Task: estimate the r2SCAN result for Ge1 Rh1 Sr1 (space group P2_13, cubic).
Answer: mean Bader charge (Sr) 1.39 e, mean Bader charge (Rh) -1.10 e and mean Bader charge (Ge) -0.29 e

Q: What does r2SCAN give for Cr6 Ir5 Rh1 (space group Immm, orthorhombic)?
A: The sizes of spin moments (with spin-orbit coupling, Cr) is 2.67 μB.

Q: What does r2SCAN give for Br1 Eu1 O3 Se1 (space group Pnma, orthorhombic)?
A: The largest spin moment within a sphere is 5.98 μB and the best other order less best altermagnet is -20 meV per magnetic atom.

Q: What does r2SCAN shifted to the HSE06 gap give for Ac1 Ag1 O1 S1 (space group P4/nmm, tetragonal)?
A: The theoretical onset above band gap is 0.04 eV, the onset of direct absorption at 10 per μm is 3.78 eV, the direct absorption at 589 nm is 0.00 per μm and the efficiency of an ideal solar cell 0.5 μm thick by direct absorption is 16.8 %.

Task: estimate the r2SCAN result for Fe1 Ir5 Nb2 (space group Amm2, orthorhombic).
Answer: volume 14.7 Å³/atom

Q: What does r2SCAN give for Br1 Cu1 H2 K1 O6 Se2 (space group P2/c, monoclinic)?
A: The theoretical least direct gap is 1.15 eV.

Task: estimate the r2SCAN result for B1 C2 Ti4 (space group Cmcm, orthorhombic).
Answer: reflectance (450 nm) 45 %, reflectance (550 nm) 47 %, reflectance (633 nm) 50 % and reflectance (650 nm) 50 %

Q: What does r2SCAN+rVV10 give for Cl8 K2 Sn3 (space group C2/m, monoclinic)?
A: The hole mass (along b) is 2.8 m_e, the hole mass (at 26° from [101]) is 11 m_e and the hole mass (at 14° from [10−1]) is 30 m_e.

Q: What does r2SCAN give for Ca1 Cl8 Li6 (space group Fm-3m, cubic)?
A: The nearest neighbours (Li–Cl) is 2.61 Å and the nearest neighbours (Ca–Cl) is 2.66 Å.

Q: What does r2SCAN give for Sr1 Tl3 (space group Pm-3m, cubic)?
A: The states at Fermi level with spin-orbit coupling is 0.34 per eV per atom.

Task: estimate the r2SCAN result for As1 Co1 Sn1 (space group P2_1/c, monoclinic).
Answer: electrons per atom (filled shells, As 4s) 1.7, band centre from the Fermi level (filled shells, As 4s) -11.09 eV, electrons per atom (filled shells, As 4p) 3.5 and band centre from the Fermi level (filled shells, As 4p) -3.49 eV

Task: estimate the r2SCAN+SOC result for Cd1 Cl2 I1 K1 (space group Cmcm, orthorhombic).
Answer: valence spin splitting 0.00 meV, valence spin splitting coefficient α 0.00 eV Å, conduction spin splitting 0.00 meV and conduction spin splitting coefficient α 0.00 eV Å

Task: estimate the r2SCAN result for Mg1 Y2 Zn2 (space group P4/mbm, tetragonal).
Answer: mean Bader charge (Y) 1.50 e, mean Bader charge (Mg) 0.94 e and mean Bader charge (Zn) -1.97 e

Task: estimate the r2SCAN result for Ni1 Rh1 Si4 (space group R-3m, rhombohedral).
Answer: nearest neighbours (Ni–Si) 2.33 Å and nearest neighbours (Rh–Si) 2.41 Å

Q: What does r2SCAN+rVV10 give for ordered YTe0.8S0.2 (space group I4/mmm, tetragonal)?
A: The reflectance (450 nm) is 21 %, the reflectance (550 nm) is 25 %, the reflectance (633 nm) is 42 % and the reflectance (650 nm) is 45 %.

Task: estimate the r2SCAN result for Al1 Ni2 Y6 (space group Immm, orthorhombic).
Answer: electrons per atom (filled shells, Y 4d) 2.1, band centre from the Fermi level (filled shells, Y 4d) -1.50 eV, electrons per atom (filled shells, Ni 3d) 8.9, band centre from the Fermi level (filled shells, Ni 3d) -2.07 eV, electrons per atom (filled shells, Al 3p) 2.5 and band centre from the Fermi level (filled shells, Al 3p) -1.68 eV

Task: estimate the r2SCAN result for In6 Y5 Zr1 (space group C2/m, monoclinic).
Answer: electrons per atom (filled shells, Y 4d) 2.1, band centre from the Fermi level (filled shells, Y 4d) -1.85 eV, electrons per atom (filled shells, Zr 4d) 3.0, band centre from the Fermi level (filled shells, Zr 4d) -1.56 eV, electrons per atom (filled shells, In 5s) 1.1 and band centre from the Fermi level (filled shells, In 5s) -5.82 eV

Q: What does r2SCAN give for Ga1 In2 Zn2 (space group P4/mbm, tetragonal)?
A: The field gradient Vzz (Zn) is -1.44 ×10²¹ V/m², the field gradient's asymmetry (Zn) is 0.28, the quadrupole coupling size (Zn) is 4.23 MHz, the highest NQR line (Zn) is 1.25 MHz, the field gradient Vzz (In) is 6.12 ×10²¹ V/m² and the field gradient's asymmetry (In) is 0.68.

Q: What does r2SCAN give for PmCuMgSe3 (space group P21/m)?
A: The electron density of states mass is 0.51 m_e, the effective density of conduction states at 300 K is 9.1e+18 per cm³, the distance to the next conduction band is 0.40 eV, the hole mass is 1.0 m_e, the hole density of states mass is 2.8 m_e and the effective density of valence states at 300 K is 1.2e+20 per cm³.

Q: What does r2SCAN+rVV10 give for ReSbOF10 (space group Cmmm)?
A: The field gradient Vzz (Re) is 8.65 ×10²¹ V/m², the field gradient's asymmetry (Re) is 0.02, the quadrupole coupling size (Re) is 406 MHz, the highest NQR line (Re) is 122 MHz, the field gradient Vzz (Sb) is 14.1 ×10²¹ V/m² and the field gradient's asymmetry (Sb) is 0.02.

Q: What does r2SCAN give for Ca2MgCu3Ga4 (space group P-4m2)?
A: The width of hyperbolic range is 0.00 eV and the mean interband ε2 from 800 to 2500 nm is 30.

Q: What does r2SCAN give for ZrTi2Fe4As4 (space group Pm)?
A: The states at the Fermi level is 0.40 per eV per atom.

Q: What does r2SCAN give for hafnium disilicide (space group P6_222, hexagonal)?
A: The states at Fermi level with spin-orbit coupling is 0.33 per eV per atom and the cohesive energy with spin-orbit coupling is 5.57 eV/atom.

Q: What does r2SCAN give for Al5 Cu1 Sc1 (space group P4/mmm, tetragonal)?
A: The interband ε2 (0.5 eV) is 50, the interband ε2 (0.75 eV) is 39, the interband ε2 (1 eV) is 33, the interband ε2 (1.25 eV) is 22, the interband ε2 (1.5 eV) is 18 and the interband ε2 (2 eV) is 29.

Q: What does HSE06 give for Co1 O6 Pb2 Zn1 (space group R3, rhombohedral)?
A: The theoretical least direct gap is 0.33 eV.

Q: What does r2SCAN+rVV10 give for Ac1 Mn1 Se3 Tl1 (space group P2_1/m, monoclinic)?
A: The energy of formation is -1.35 eV/atom.

Task: estimate the r2SCAN result for Gd6 S14 Si2 Zn1 (space group P3, trigonal).
Answer: electron density of states mass 1.9 m_e, effective density of conduction states at 300 K 6.4e+19 per cm³, distance to the next conduction band of its spin 0.15 eV, distance to the conduction bottom of the other spin 0.01 eV, hole mass 3.4 m_e and hole density of states mass 3.4 m_e

Experiment gives Cd2 Sb2 Sr1 (P-3m1) a volume of 30.04 Å³/atom (diffraction).
Q: What does r2SCAN+rVV10 give for Cd2 Sb2 Sr1 (space group P-3m1, trigonal)?
A: The volume is 30.2 Å³/atom.

Task: estimate the r2SCAN+rVV10 result for As1 Hg3 I3 (space group Pm, monoclinic).
Answer: mean electron mass 0.09 m_e

Q: What does r2SCAN+rVV10 give for Rb2OsCl4F2 (space group I4/mmm)?
A: The sizes of spin moments (with spin-orbit coupling, Os) is 0.92 μB.

Q: What does r2SCAN give for O6 Pu1 Sc1 Sr1 (space group P-31c, trigonal)?
A: The magnetisation is 0.085 T.

Q: What does r2SCAN give for Bi3 Na1 O12 Ra4 (space group Im-3m, cubic)?
A: The distance to the next valence band is 0.00 eV.